Computed values

Task: estimate the MS2 result for tetragonal BaPbSn₂O₆ [P4/mmm] (remark: doubtful: it includes the strain energy of another functional's geometry).
Answer: ΔH_f -2.00 eV per atom

Q: What does GW (G0W0 from PBE) give for 2H-aluminum monophosphide?
A: The calculated E_g (direct) is 3.369 eV.
Experiment gives AlP (zincblende, F-43m) a smallest direct gap of 3.62 eV (300 K, excitonic gap, photoluminescence).

Q: What does PBEsol give for tetragonal GeWO₅ [I4mm] (at 6 GPa)?
A: The calculated E_g (direct) is 2.384 eV.

Q: What does PBEsol give for a sheet of BiSbTe₃?
A: The E_vac − E_CBM is 4.56 eV.

Q: What does r2SCAN give for tetragonal NaMn₂InTe₄ [I-42m] (under uniaxial strain of +1.5% in the [110] direction)?
A: The maximum spin magnetic moment on a single atom is 4.331 μB.

Q: What does PBE give for tetragonal CdZn₃Se₂Te₂ [P-4m2]?
A: The ΔH_f is -0.55 eV per atom.

Q: What does PBE0@PBE give for anti-Ruddlesden–Popper Ca₄Bi₂O (under uniaxial strain of -3% in the [001] direction)?
A: The calculated band gap E_g is 2.04 eV.

Task: estimate the PBE result for trigonal YGaAl₂N₄ [P3m1] (under uniaxial strain of -3% in the [0001] direction).
Answer: static ε_r 11.3

Q: What does revPBE give for AuInTeSe [R3m]?
A: The ΔH_f is -0.14 eV per atom.

Task: estimate the PBEsol result for tetragonal Ba₂TiSnO₆ [P4/mmm].
Answer: calculated band gap E_g 2.51 eV

Task: estimate the AM05 result for monoclinic TiTa₅Ru₆ [P2/m] (biaxial ε_∥ = -3%, (010) plane).
Answer: average DOS within approximately ±0.4 eV of the Fermi level 0.618 states/eV per atom

Task: estimate the PBEsol result for cubic PbTiO3 [Pm-3m] (started as Pmmm).
Answer: ΔH_f -2.38 eV per atom
In experiments on PbTiO3 (macedonite, P4mm), the formation enthalpy is -1198.7 kJ/mol (298.15 K).

Q: What does PBEsol give for hexagonal NbSiC₂ [P6₃mc]?
A: The atomic volume is 12.1 A^3/atom.

Q: What does RPBE give for CsRbPb2I6 [P4/mmm] (at 1.5 GPa)?
A: The calculated E_g (direct) is 1.067 eV.

Q: What does Stillinger-Weber (force field) give for rhombohedral Cd₄ZnSe₄Te [R3m] (under uniaxial strain of +1% in the [0001] direction)?
A: The atomic volume is 27.8 A^3/atom.

Task: estimate the GFN1-xTB (tight binding) result for 2H-carborundum (biaxial ε_∥ = +1%, (11-20) plane).
Answer: calculated band gap E_g 2.62 eV
When unstrained SiC (2H, P63mc) is measured, the band gap is 3.2 eV.

Task: estimate the LDA result for AlPN2 [Pmma].
Answer: average DOS within approximately ±0.2 eV of the Fermi level 0.252 states/eV per atom

Q: What does rev-vdW-DF2 give for VSnPtSe6 [P3m1]?
A: The atomic volume is 22.5 A^3/atom.

Q: What does LDA give for cubic PtInGa [F-43m]?
A: The ΔH_f is -0.46 eV per atom.

Task: estimate the PBE result for Co4Pd8PbSb3 [Pmm2].
Answer: ΔH_f -0.09 eV per atom

Q: What does PBEsol give for orthorhombic YSc₃AlInAs₆ [Pmm2]?
A: The ρ_calc is 5.378 g/cm³, the average nearest-neighbour interatomic distance is 2.720 angstrom, the unit-cell parameter a is 3.894 angstrom, the cell parameter along the b axis is 5.538 angstrom, the lattice parameter c is 11.67 angstrom and the mean bond length between the As site and its 6 nearest neighbours is 2.759 angstrom.

Q: What does PBE give for rhombohedral SrLi₄CTe [R3m] (at 3 GPa) (remark: without LO-TO splitting)?
A: The highest Γ-point phonon frequency is 521 cm^-1.

Task: estimate the PBE result for half-Heusler YNiBi.
Answer: ρ_calc 8.653 g/cm³, average nearest-neighbour interatomic distance 2.811 angstrom, unit-cell parameter a 6.493 angstrom and mean bond length between the Y site and its 4 nearest neighbours 2.811 angstrom
Experiment gives it a = 6.412 Å (polycrystal).

Q: What does PET-OMat-S (machine-learned potential) give for InGaNSb [R3m] (-2.4% uniaxial strain along [0001])?
A: The atomic volume is 22.1 A^3/atom.